Calculated properties

r2SCAN meta-GGA run on gallium antimonide-I finished: cell volume per atom = 29 Å3/atom
PET-OMat-S (machine-learned potential) run on Mn9InGa2 (space group P-62m), +1% (0001) biaxial strain finished: cell volume per atom = 13 Å3/atom
DFT (PBE) run on GeSi3 (space group P-4m2) finished: cell volume per atom = 22 Å3/atom
DFT (PBEsol) run on diplatinum silicide (space group I4/mmm), +0.5% (001) biaxial strain finished: cell volume per atom = 15 Å3/atom [experiment: unstrained Pt2Si (I4/mmm): volume = 15.49 Å³/atom (diffraction)]
DFT (PBEsol) run on Ti2Ru2AsP (space group P-6) finished: cell volume per atom = 14 Å3/atom
r2SCAN meta-GGA run on Ga5BN6 (space group R3) finished: cell volume per atom = 10 Å3/atom
rev-vdW-DF2 run on Ge4SSeTe2 (space group Pm), at a pressure of 1.5 GPa finished: cell volume per atom = 24 Å3/atom
SevenNet-l3i5 (machine-learned potential) run on Y2PtZn (space group P4/mmm), +0.5% (001) biaxial strain finished: cell volume per atom = 22 Å3/atom
MACE-MPA-0 (machine-learned potential) run on niobium pentoxide (space group I4/mmm) finished: cell volume per atom = 19 Å3/atom [experiment: Nb2O5 (C2/c): volume = 11.91 Å³/atom (diffraction)]
PET-OMat-S (machine-learned potential) run on delafossite CuInO2 (space group R-3m) finished: cell volume per atom = 14 Å3/atom [experiment: volume = 13.60 Å³/atom (diffraction)]
DFT (PBEsol) run on wurtzite aluminum antimonide finished: cell volume per atom = 29 Å3/atom [experiment: AlSb (F-43m): volume = 28.86 Å³/atom (diffraction)]
DFT (PBEsol) run on ThPt2Si2 (space group I4/mmm), -3.6% (100) biaxial strain finished: cell volume per atom = 17 Å3/atom
PET-OMat-S (machine-learned potential) run on ilmenite-type zinc metastannate (space group R-3), +1% (0001) biaxial strain finished: cell volume per atom = 12 Å3/atom
DFT (PBE) run on SiGe (space group R-3m) finished: cell volume per atom = 22 Å3/atom
PET-MAD-S 1.6+D3(BJ) (machine-learned potential) run on Sb2SSeTe (space group R3m) finished: cell volume per atom = 28 Å3/atom
DFT (PBEsol) run on Co2PtNi (space group C2/m), +3.6% (001) biaxial strain finished: cell volume per atom = 12 Å3/atom
MACE-MPA-0 (machine-learned potential) run on NbRu2Al (space group P4/mmm) finished: cell volume per atom = 15 Å3/atom [experiment: NbRu2Al (Fm-3m): volume = 14.43 Å³/atom (diffraction)]
optB88-vdW run on In3PAs2 (space group I-4m2) finished: cell volume per atom = 29 Å3/atom
Stillinger-Weber (force field) run on Cd4Hg2SeSTe4 (space group C2) finished: cell volume per atom = 31 Å3/atom
DFT (PBE) run on Li2TaSbO6 (space group R-3) finished: cell volume per atom = 11 Å3/atom
SevenNet-l3i5 (machine-learned potential) run on silicon carbide (space group Pnnm) finished: cell volume per atom = 11 Å3/atom [experiment: SiC (R3m): volume = 10.33 Å³/atom (diffraction)]
DFT-LDA run on AlP (space group P63/mmc) finished: cell volume per atom = 24 Å3/atom
DFT (PBE) run on Ti3VSi4 (space group Pm), at a pressure of 5 GPa finished: cell volume per atom = 14 Å3/atom
DFT-LDA run on Ga3As2Sb (space group I-4m2) finished: cell volume per atom = 24 Å3/atom
DFT (PBEsol) run on GeSi2 (space group C2/m) finished: cell volume per atom = 21 Å3/atom
PET-OMat-S (machine-learned potential) run on Fe5Pt2Ni3 (space group P2/m), at a pressure of 8 GPa finished: cell volume per atom = 11 Å3/atom
DFT (PBE) run on AuHgPb8 (space group C222), -1.5% (010) biaxial strain finished: cell volume per atom = 31 Å3/atom
MEAM (force field) run on Fe2CoNi (space group P4/mmm) finished: cell volume per atom = 11 Å3/atom
PET-OMat-S+D3(BJ) (machine-learned potential) run on AlB3N4 (space group Imm2), at 0.5 GPa finished: cell volume per atom = 10 Å3/atom
PET-OMAD-S (machine-learned potential) run on InGa5N6 (space group Cm), +2% [001] uniaxial strain finished: cell volume per atom = 12 Å3/atom
PET-OMAD-S (machine-learned potential) run on SiZrCN (space group P4/mmm) finished: cell volume per atom = 11 Å3/atom
PET-MAD-S 1.6 (machine-learned potential) run on BaHfS3 (space group P3m1) finished: cell volume per atom = 25 Å3/atom